First-principles data

Compound & Symmetry & experimental value & Functional & Remark & Result \\
\hline
ZnFeZr & Imma, No. 74 & - & r²SCAN & - & imaginary part of the interband dielectric function at 0.5 eV 56; imaginary part of the interband dielectric function at 0.75 eV 42; imaginary part of the interband dielectric function at 1 eV 34; imaginary part of the interband dielectric function at 1.25 eV 31; imaginary part of the interband dielectric function at 1.5 eV 27; imaginary part of the interband dielectric function at 2 eV 20 \\
Ga$_{2}$Rh & Pnma, No. 62 & - & r²SCAN & - & plasma frequency 4.63 eV; √⟨v_F²⟩ 8.39 ×10⁵ m/s; ρ$_{0}$ × λ 19.6 ×10⁻¹⁶ Ω m²; minimum unscreened plasma frequency 3.01 eV; maximum plasma energy ħω_p 6.59 eV; figure of merit ρλ along the optimal transport axis 9.67 ×10⁻¹⁶ Ω m² \\
Sn$_{2}$Au & I4/mcm, No. 140 & Sn2Au (Pbca): formation enthalpy -42.61 kJ/mol, or -0.1472 eV/atom (solution calorimetry) & r²SCAN & - & formation energy per atom 0.04 eV atom⁻¹ \\
YCoAl & Pnma & - & r²SCAN & - & ρ × λ (worst axis) 31.2 ×10⁻¹⁶ Ω m² \\
AmTlTe$_{2}$ & R-3m, No. 166 & - & r2SCAN+rVV10 & - & N(E$_{F}$) with SOC 0.73 per eV per atom \\
Al$_{3}$CrZr$_{3}$Ge$_{2}$ & P-62m, No. 189 & - & r²SCAN & - & magnitude of the Cr quadrupole coupling constant 3.50 MHz; highest NQR transition frequency for Cr 1.75 MHz; principal component of the electric field gradient at the aluminum site -2.38 ×10²¹ V/m²; electric field gradient asymmetry η at the aluminum nucleus 0.37; magnitude of the Al quadrupole coupling constant 8.44 MHz; highest NQR transition frequency for Al 2.47 MHz \\
Pt$_{2}$TiScCa & I-4m2, No. 119 & - & r²SCAN & - & Fermi-level DOS projected onto Ca 3d orbitals (per eV per Ca atom) 0.44; Fermi-level DOS projected onto Sc 3d orbitals (per eV per Sc atom) 0.77; Fermi-level DOS projected onto Ti 3d orbitals (per eV per Ti atom) 1.88; Fermi-level DOS projected onto Pt 5d orbitals (per eV per Pt atom) 0.13 \\
Y2NiZn & Amm2 & - & r²SCAN & - & mean Bader effective charge Q$_{B}$ of Y 1.48 e; mean Bader effective charge Q$_{B}$ of Ni -1.62 e; mean Bader effective charge Q$_{B}$ of Zn -1.33 e \\
RhLaGe$_{2}$ & Cmcm, No. 63 & - & r²SCAN & - & CIELAB lightness 73; a* coordinate in CIELAB color space 0.00; yellowness (b*) 5; chroma C* 5 \\
EuRbSb & P4/nmm, No. 129 & - & HSE06 & - & calculated smallest valence-to-conduction band separation at the same k-point 1.60 eV \\
SnInAu$_{4}$Mg$_{2}$ & R-3m, No. 166 & - & r²SCAN & elastically unstable & calculated density 11.7 g/cc \\
LaNiAl11 & C2/m & - & r²SCAN & - & mean La Bader volume 22.2 Å3; mean Ni Bader volume 21.1 Å3; mean Al Bader volume 16.1 Å3 \\
Zn$_{3}$CoHf$_{4}$ & P4/mmm, No. 123 & - & r²SCAN & - & volume-specific absorption cross-section σ$_{abs}$/V of a small sphere in H₂O (400–700 nm) 13 μm²/μm³; volume-specific absorption cross-section σ$_{abs}$/V of a small sphere in H₂O (700–1350 nm) 4.1 μm²/μm³ \\
ScTlLiCl$_{5}$ & C2/c, No. 15 & - & r2SCAN+rVV10 & - & distance between the nearest lithium and chlorine atoms 2.33 Å; distance between the nearest scandium and chlorine atoms 2.48 Å; distance between the nearest thallium and chlorine atoms 3.12 Å \\
Ga$_{9}$Ag$_{3}$Sr & C2/m, No. 12 & - & r²SCAN & - & principal component of the electric field gradient at the strontium site 1.13 ×10²¹ V/m²; electric field gradient asymmetry η at the strontium nucleus 0.57; magnitude of the Sr quadrupole coupling constant 8.33 MHz; highest NQR transition frequency for Sr 1.35 MHz \\
CuRhYb & Imma, No. 74 & - & r²SCAN & - & mean Bader effective charge Q$_{B}$ of Yb 1.33 e; mean Bader effective charge Q$_{B}$ of Rh -1.01 e; mean Bader effective charge Q$_{B}$ of Cu -0.31 e \\